Q: What does GGA-PBEsol give for Au2Na (Fd-3m) (remark: without LO-TO splitting)?
A: The highest phonon wavenumber at q = 0 (without LO–TO splitting) is 208 cm^-1.

Task: estimate the GGA-PBE result for ZnO (under biaxial strain of +0.75% in the (0001) plane).
Answer: mean atomic volume 13 A^3/atom
In experiments on unstrained ZnO (P63mc), the volume is 11.80 Å³/atom (diffraction).

Task: estimate the GGA-PBEsol result for Li5Zn2 (No. 166) (cell parameters taken from Li5Sn2).
Answer: ⟨dNN⟩ 2.748 Å and average Zn-site bond length (14 nearest neighbors) 3.017 Å

Task: estimate the PBE+D3 result for calcite CaCO3 (No. 167).
Answer: harmonic mean of the directional hole effective masses 2.485 m0

Task: estimate the PBE+rVV10L result for ordered Mg0.5Zn0.5O (No. 115) (under biaxial strain of +2% in the (100) plane).
Answer: theoretical E_gap 1.7 eV
In the lab, Mg0.5Zn0.5O (alloy, P63mc) shows a band gap of 4.5 eV (film).

Task: estimate the PBE+D3(BJ) result for H2CdO2 (No. 164) (under biaxial strain of -1.6% in the (0001) plane).
Answer: mean atomic volume 10 A^3/atom
In experiments on unstrained H2CdO2 (Cm), the volume is 9.85 Å³/atom (diffraction).

Task: estimate the GGA-PBEsol result for SiGe7 (P-43m).
Answer: polycrystalline P-wave velocity 5.287 km/s, shear sound speed (polycrystalline) 3.198 km/s and Debye temperature from elastic constants 373.4 K

Q: What does GGA-PBE give for Ni3P (No. 182)?
A: The mean atomic volume is 12 A^3/atom.
In the lab, Ni3P (I-4) shows a volume of 10.98 Å³/atom (diffraction).

Task: estimate the r2SCAN+rVV10 result for TaW2 (No. 139).
Answer: electronic DOS in a window of about ±0.2 eV centered on the Fermi energy 0.382 states/eV per atom and ⟨vF⟩ 7.794 10⁵ m/s

Q: What does PET-OMAD-S (machine-learned potential) give for BaClI (P4/nmm)?
A: The elastic stiffness coefficient c44 is 10.88 GPa, the Hill-averaged Poisson ratio is 0.306, the polycrystalline P-wave velocity is 2.955 km/s, the shear sound speed (polycrystalline) is 1.562 km/s and the Debye temperature from elastic constants is 160.0 K.

Q: What does HSE06@PBE give for GaAl2BN4 (I-42m)?
A: The theoretical Eg^dir is 4.346 eV.

Q: What does SevenNet-l3i5 (machine-learned potential) give for ScAlN2 (P3m1) (+2.4% biaxial strain in the (0001) plane)?
A: The softest optical mode frequency at q = 0 (negative if unstable) is 211.0 cm^-1.